Calculations on Hf2N2O (space group C2/c) with SevenNet-l3i5 (machine-learned potential) yield an average volume per atom of 12.6 Å³ per atom.
With PBEsol, we obtain for Mn2SO3 (space group Pmc21) an average volume per atom of 12.1 Å³ per atom.
With r²SCAN+D3(BJ)-ATM, we obtain for tetragonal strontium titanium trioxide an average volume per atom of 11.8 Å³ per atom. When SrTiO3 (I4/mcm) is measured, the volume is 11.84 Å³/atom (diffraction).
Calculations on orthorhombic palladium monosilicide with PBEsol yield an average volume per atom of 14.5 Å³ per atom. Experimentally, PdSi (Pnma) has a volume of 14.51 Å³/atom (diffraction).
With PBE, we obtain for Ga2Al2NAs2P (space group Cm) an average volume per atom of 19.1 Å³ per atom.
Calculations on HfWO4 (space group Cmmm) with PET-OMAD-S (machine-learned potential) yield an average volume per atom of 11.8 Å³ per atom.
With PBEsol, we obtain for Mg3ZnO4 (space group Cmmm) an average volume per atom of 9.5 Å³ per atom.
With PET-OMat-S (machine-learned potential), we obtain for 1T-platinum ditelluride an average volume per atom of 26.1 Å³ per atom. In experiments on it, the volume is 24.43 Å³/atom (diffraction).
With r²SCAN, we obtain for Re2CrMoO12 (space group I4/mmm) an average volume per atom of 12.9 Å³ per atom.
Calculations on YLu3O6 (space group Cm) with PBEsol yield an average volume per atom of 12.7 Å³ per atom.
With PBEsol, we obtain for ZnCdSeS (space group Pm) an average volume per atom of 23.5 Å³ per atom.
Calculations on Sn2SeTe (space group R-3m) with PBEsol yield an average volume per atom of 28.6 Å³ per atom.
Calculations on GaF3 (space group R-3c) with PBE yield an average volume per atom of 12.5 Å³ per atom. In experiments on GaF3 (R-3c), the volume is 11.77 Å³/atom (293 K, diffraction).
With PBE, we obtain for SrCdAlSi2 (space group P3m1) an average volume per atom of 24.3 Å³ per atom.
Calculations on Ni2Al5 (space group R-3m) with PBE yield an average volume per atom of 14.3 Å³ per atom.
Calculations on RuFe3C4 (space group R3) with LDA yield an average volume per atom of 8.6 Å³ per atom.